| Formula | Space group | Case | measured | Method | Remark | Computed band gap [eV] |
|---|---|---|---|---|---|---|
| Ru2ZrSi | #225 | uniaxial [001] strain of -1% | - | evGW0@r²SCAN | - | 0.55 |
| wurtzite GaN | - | ε_biax = +2% in the (11-20) plane | unstrained GaN (P63mc): band gap 3.3 eV (0 K, direct) | HSE06 | - | 2.83 |
| CuMo3 | #10 | - | - | HSE06 | - | 0.00 |
| MoNbTaP3 | #8 | - | - | HSE06 | - | 0.00 |
| Ca2Rh2Zn | Immm | - | - | BLYP | - | 0.00 |
| Zn2Be2Se3S | #8 | - | - | HSE06 | - | 3.50 |
| TiRb2Br6 | #87 | - | - | HSE06 | - | 2.65 |
| A15 V3Si | #223 | uniaxial [110] strain of -3% | unstrained V3Si (Pm-3n): band gap 0 eV (a metal, no gap) | LDA | - | 0.00 |
| Si5Ge3Sn2 | #160 | under 2 GPa pressure | - | PBEsol | - | 0.00 |
| ZnCdMgS3 | #160 | - | - | HSE06 | - | 2.86 |
| NbLaO4 | #13 | cell parameters taken from LuNbO4 | unstrained NbLaO4 (monoclinic fergusonite, C2/c): band gap 4.35 eV (powder, UV-vis diffuse reflectance) | DD-r²SCANH | - | 5.85 |
| In2Zr6N | #225 | cell parameters taken from Ti6In2N | - | HISS | - | 0.00 |
| AlNaSi | #187 | - | AlNaSi (P4/nmm): band gap 0 eV (a metal, no gap) | HSE06 | - | 0.00 |
| chalcopyrite TlCuTe2 | - | - | TlCuTe2 (phase not stated): band gap 0.9 eV | HISS | doubtful | 0.47 |
| La2CSe | #194 | - | - | PBEsol | - | 0.00 |
| Al2TeSe4 | I4/m | -1% uniaxial strain along [110] | - | HSE06 | - | 2.24 |
| GaGd3O6 | #8 | - | - | HSE06 | - | 4.18 |
| AlGa2In3N6 | #25 | - | - | r2SCAN | - | 0.88 |
| TaTi2 | #63 | cell parameters taken from Ti2V | - | r²SCAN+SOC | - | 0.00 |
| PtNb2 | #140 | cell parameters taken from Nb2Co | unstrained PtNb2 (P42/mnm): band gap 0 eV (a metal, no gap) | AM05 | - | 0.00 |
| AlGaBa2 | #160 | - | - | LDA | - | 0.00 |
| Ge2As2Te5 | P-3m1 | -2.25% uniaxial strain along [11-20], other dimensions held | - | r²SCAN+rVV10 | doubtful: the gap is so narrow that the bands may be crossed or inverted | 0.14 |
| AlGaBAs3 | #156 | - | - | PBEsol | - | 0.26 |
| NbO | #221 | - | band gap 0 eV (a metal, no gap) | HSE12s | - | 0.00 |
| Ga2InAlS4Se2 | #1 | uniaxial [010] strain of +2.4% | - | MVS | - | 1.69 |
| AlSc2N3 | #71 | under 2.5 GPa pressure | - | GW (G0W0 from HSE06) | - | 1.81 |
| SeF4 | #4 | - | - | SCAN0 | - | 6.76 |
| Be4SeTe3 | P-4m2 | at 2 GPa | - | HSE06 | - | 2.53 |
| Ca2GeO4 | #55 | - | - | vdW-DF-cx | - | 2.64 |
| Au2CdF8 | #12 | - | - | LDA | - | 1.40 |
| AlSH | #187 | - | - | AM05 | - | 0.00 |
| Pd2AgSb | Fm-3m | - | - | HISS | - | 0.00 |